Within rigid-ion Morse (force field), MgSnO₃ (magnesium metastannate) (space group Cmcm) is found to have an atomic volume of 11.0 Å³ per atom.

Within DFT-PBEsol, fluorite-type bismuth dioxide is found to have an atomic volume of 13.5 Å³ per atom. Experiment gives BiO2 (P21/m) a volume of 23.80 Å³/atom (298 K, diffraction).

β-berlinite (aluminum phosphate) (ε_biax = +2% in the (0001) plane) was studied in DFT-PBEsol, where its atomic volume equals 14.6 Å³ per atom. In the lab, unstrained AlPO4 (P3121) shows a volume of 12.86 Å³/atom (diffraction).

Within DFT-r2SCAN, PtPdRu6Si4 (space group Pm) is found to have an atomic volume of 13.3 Å³ per atom.

ordered Mg₀.₂Cd₀.₄Hg₀.₄Se (space group C222₁) was studied in PET-MAD-S 1.6 (machine-learned potential), where its atomic volume equals 28.7 Å³ per atom.

Within HSE12, La₄CoBi₂ (space group Cmmm) is found to have an atomic volume of 30.8 Å³ per atom.

Within DFT-HSE06, Fe₂Sb₃ (space group R3̄c) (remark: doubtful) is found to have an atomic volume of 22.2 Å³ per atom.

Within SevenNet-0 (machine-learned potential), Rh₅PtNi₄ (space group P3m1) is found to have an atomic volume of 13.3 Å³ per atom.

Within SevenNet-l3i5 (machine-learned potential), InGa₃N₃Sb (space group Cm) (ε_biax = +2.4% in the (001) plane) is found to have an atomic volume of 19.5 Å³ per atom.

LaGdGeN2O2 (space group P3m1) was studied in DFT-PBEsol, where its atomic volume equals 16.9 Å³ per atom.

Y₄Sb₃Se (space group Pmm2) was studied in DFT-PBEsol, where its atomic volume equals 28.2 Å³ per atom.

SrRuO₃ (SRO) (space group Imma) (ε_biax = -2% in the (010) plane) was studied in PET-OMat-S (machine-learned potential), where its atomic volume equals 12.1 Å³ per atom. When unstrained SrRuO3 (Pnma) is measured, the volume is 12.08 Å³/atom (diffraction).